Calculated properties

cubic InAlTe3 [Pm-3m, cubic] was studied in DFT-LDA (remark: doubtful: it includes the strain energy of another functional's geometry), where its formation energy equals 0.08 eV per atom.
orthorhombic Cu2CoS3 [Pmmn, orthorhombic] (+1% uniaxial strain along [001]) was studied in GGA-PBEsol, where its density of states within about 0.4 eV of the Fermi level equals 0.670 states/eV per atom, its energy relative to the unstrained cell equals 0.172 meV/atom and its uniaxial stress, positive in tension equals 0.256 GPa.
Within MS1, tetragonal Au2PdIn [I4/mmm, tetragonal] is found to have a formation energy of -0.30 eV per atom.
tetragonal CrFe2Cu [I4/mmm, tetragonal] was studied in r²SCAN (remark: doubtful), where its net magnetic moment equals 0.56 μB per atom.
1:2 ordered perovskite barium nickel niobate was studied in CHGNet 0.3.0 (machine-learned potential), where its volume equals 14.1 Å³ per atom.
tetragonal Rb2LiAuH6 [I4/mmm, tetragonal] was studied in PBEsol+D3, where its hole mass (harmonic mean over directions) equals 0.825 m_e.
Within PET-MAD-S 1.6 (machine-learned potential), tetragonal LaPtAuCd2 [P4/nmm, tetragonal] is found to have a bulk modulus of 83 GPa.
zircon gadolinium orthovanadate (-1.6% uniaxial strain along [001]) was studied in r²SCAN, where its volume equals 13.7 Å³ per atom. Measurements on unstrained GdVO4 (I41/amd) find a volume of 13.63 Å³/atom (diffraction).